ordered Mg0.5Cd0.5Cl2 in P2/m was studied in PBE+D3(BJ), where its bulk modulus equals 22 GPa.
nickeline (NiAs) in P63/mmc (-0.8% biaxial strain in the (0001) plane) was studied in GGA-PBE, where its density of states within about 0.2 eV of the Fermi level equals 0.570 states/eV per atom, its energy relative to the unstrained cell equals 1.150 meV/atom and its mean in-plane stress, positive in tension equals -1.782 GPa.
AlB5P6 in Cm was studied in r²SCAN, where its hole mass (harmonic mean over directions) equals 0.382 m_e.
Cd2SSe in P3m1 (+0.75% biaxial strain in the (11-20) plane) was studied in PBE+D3(BJ), where its hole mass (harmonic mean over directions) equals 0.322 m_e.
Bi2Se in P-3m1 (biaxially strained by +1% in the (10-10) plane) was studied in GGA-PBE, where its calculated band gap equals 0.00 eV.
Ru3PdSi4 in Amm2 was studied in LDA, where its density of states within about 0.2 eV of the Fermi level equals 0.473 states/eV per atom.
Sc2CdO4 in Fd-3m (lattice parameters set to CdIn2O4 values) was studied in GGA-PBE, where its mean distance to the nearest neighbour equals 2.201 Å and its mean distance from the Sc site to its 6 nearest neighbours equals 2.185 Å.
Al2GaScO6 in Cm was studied in RPBE, where its calculated smallest direct gap equals 3.904 eV.
In experiments on Al (fcc, Fm-3m), the shear modulus is 26.1 GPa (polycrystal) and the Young's modulus is 70 GPa. hcp aluminum in P6_3/mmc (initial structure: hcp) was studied in SevenNet-l3i5 (machine-learned potential), where its shear modulus (Hill average) equals 17.27 GPa, its Young's modulus (Hill average) equals 48.07 GPa and its energy relative to the fcc structure equals 4.80 meV/atom.
Within PET-MAD-S 1.6 (machine-learned potential), Hf2ZrNb2N5 in I4mm is found to have a lowest optical phonon at the zone centre (negative if imaginary) of 52.84 cm⁻¹.
In the lab, NbNO (P21/c) shows an optical gap of 2.1 eV (at an unstated temperature, on a film). beta-NbNO (biaxially strained by +1.5% in the (001) plane) was studied in HSE06@PBE, where its calculated smallest direct gap equals 3.101 eV.
Within GGA-PBE, Pb3S2Se in Cmmm is found to have a mean electron effective mass of 0.16 m_e.